formula; symmetry; system; lab value; method; remark; result
MnZnF4; #2; -; -; HSE06 hybrid DFT; not the ground state; calculated band gap 3.76 eV
Mg2AgGaTe3Se; #8; Cm-type order, 50% pairs of dissimilar atoms; -; HSE06 hybrid DFT; -; configurational energy relative to the ordered Cm structure containing 67% unlike pairs 19.50 meV per atom
RbFeGaF6; P312; -; -; mTASK; -; total magnetic moment per atom 0.44 μB/atom
CdHg3S4; #121; -; -; HSE06 hybrid DFT; -; calculated lowest direct band-gap energy E_dir 0.806 eV
cubic perovskite SrTiO3; -; under biaxial strain of +2.4% in the (111) plane; -; r2SCAN meta-GGA; -; "total energy per atom referenced to zero strain 16.17 meV per atom; half-trace of the in-plane stress tensor (compression negative) 8.763 GPa"
Y3Pd2In3; #189; under biaxial strain of -1.6% in the (0001) plane; -; PET-MAD-S 1.6 (machine-learned potential); -; cell volume per atom 23.1 Å³ per atom
CH4As2O; #113; under 3 GPa; -; vdW-DF3-opt1; -; harmonic average of the effective mass of holes over crystal directions 1.193 m0
C5N4; R3c; -; -; mBJ; -; calculated lowest direct band-gap energy E_dir 6.610 eV
W4Ni3; P6/mmm; -; -; r2SCAN meta-GGA; -; "DOS within ~0.2 eV of E_F 1.112 states/eV per atom; isotropic shear modulus μ (Hill approximation) 61.80 GPa; Hill-averaged Young's modulus 173.4 GPa; elastic constant C11 383.4 GPa; elastic constant C12 353.6 GPa; elastic constant C13 149.2 GPa"
WMo2S6; -; two-dimensional (2D) nanosheet, biaxially strained in plane by +4.5%; -; r2SCAN meta-GGA; -; electron affinity χ 5.10 eV
C5H13Cl3N2Cd; P21; -; -; HSE06+D3; -; m_e* 1.16 m0
FrMnAs; P4/nmm; -; -; DFT (PBEsol); -; cell volume per atom 30.3 Å³ per atom
HfWS2Se2; P-3m1; -; -; HSE06 hybrid DFT; -; calculated band gap 0.00 eV
BaCuSeO6; #149; -; -; LDA+U; -; DOS within ~0.2 eV of E_F 0.580 states/eV per atom
MnNi; #65; -; MnNi (P4/mmm): volume 11.89 Å³/atom (diffraction); DFT (PBEsol); doubtful; cell volume per atom 11.1 Å³ per atom
LaCoNb2O7Br; #123; under biaxial strain of +0.75% in the (001) plane; -; HSE06 hybrid DFT; -; total magnetic moment per atom 0.25 μB/atom
RaO; #216; -; -; r2SCAN meta-GGA; -; compression modulus 48 GPa
Mg2HgSe2Te; #8; -; -; WC; doubtful; harmonic average of the effective mass of holes over crystal directions 0.304 m0
Sn3PtS2Se6; #10; -; -; r²SCANh; -; calculated lowest direct band-gap energy E_dir 1.333 eV
HgZn4Te5; #160; +1% uniaxial deformation along [0001]; -; r2SCAN meta-GGA; -; average lateral strain -0.242 %
Ru6CoNi3; #99; under biaxial strain of -3.6% in the (001) plane; -; r2SCAN meta-GGA; -; "DOS within ~0.2 eV of E_F 1.129 states/eV per atom; spin polarization near the Fermi level -6.48 %"
MgPt4PdSb; #123; -; -; DFT (PBEsol); -; DOS within ~0.2 eV of E_F 0.374 states/eV per atom
SrVF6; #225; -; -; PET-OMat-S (machine-learned potential); without LO-TO splitting; top zone-centre optical mode 611 cm-1
Cu4Ag3Sn3; #156; -; -; r2SCAN meta-GGA; -; cell volume per atom 18.7 Å³ per atom
In3Ga2NAs4; #8; -; -; PBEsol+D3; -; E_f -0.21 eV atom⁻¹
Fe3Sn2; #166; under biaxial strain of -1.5% in the (0001) plane; -; PBEsol+DMFT; -; "max. long-lived d moment (PM state) 1.453 μ_B; largest instantaneous d-electron local moment 2.143 μ_B; quasiparticle mass enhancement 1/Z 3.572"
Sn2GeC5; #44; -; -; r²SCAN+SOC; -; calculated band gap 0.00 eV
Al3NbW2Ag2; #25; under 3 GPa; -; r2SCAN meta-GGA; -; DOS within ~0.2 eV of E_F 0.431 states/eV per atom
Ga5AlP4Sb2; #156; -; -; PET-OMAD-S (machine-learned potential); -; lowest zone-center optical phonon frequency (negative if imaginary) 29.90 cm-1
Pt2NiPdTe8; P-1; -; -; r2SCAN meta-GGA; doubtful: it includes the strain energy of another functional's geometry; E_f -0.35 eV atom⁻¹
Pt4AgZn3; #139; -; -; SevenNet-l3i5 (machine-learned potential); -; "elastic constant C44 48.28 GPa; polycrystalline Poisson's ratio ν (Hill average) 0.392; polycrystalline longitudinal elastic wave velocity v_l 4.005 km/s; speed of sound (shear waves, polycrystal) 1.688 km/s; Debye temperature (elastic) 229.4 K"
Rh3NiGa2; #164; -1% uniaxial deformation along [1-100]; -; BEEF-vdW; -; calculated band gap 0.00 eV